Simulation summary

r2SCAN+D3(BJ) run on tetradymite-type Sb2SeTe2 [R-3m, No. 166], +0.8% isotropic strain within the (0001) plane (remark: doubtful: the gap is so narrow that the bands may be crossed or inverted) finished: calculated smallest direct gap = 0.122 eV; vs experiment: unstrained Sb2SeTe2 (R-3m): band gap = 0.34 eV (296 K, optical transmission)
HSE06@PBE run on K4Cl3Br [Pmmm], +2.4% biaxial strain in the (010) plane, other dimensions held finished: calculated smallest direct gap = 5.863 eV
HSE06@PBE run on trigonal potassium hexafluorogermanate, uniaxial ε_[0001] = +1%, ε⊥ = 0 finished: calculated smallest direct gap = 8.457 eV
HSE06@PBE run on ordered AlP0.5As0.5 [P3m1, No. 156], uniaxial ε_[0001] = -2.4%, ε⊥ = 0 finished: calculated smallest direct gap = 2.612 eV
DFT (LDA) run on Zn2SSe [R3m] finished: calculated smallest direct gap = 1.301 eV
DFT (r2SCAN) run on sodium bismuth tin oxide NaBiSn2O6 [P4mm, No. 99] finished: calculated smallest direct gap = 2.748 eV
DFT-PBE run on SnSi4C5 [I-4m2], -1.5% biaxial strain in the (100) plane finished: calculated smallest direct gap = 1.041 eV
DFT-PBE run on niobium tungsten ruthenium oxide Nb2WRuO8 [Cmm2, No. 35], +1% isotropic strain within the (001) plane finished: calculated smallest direct gap = 0.239 eV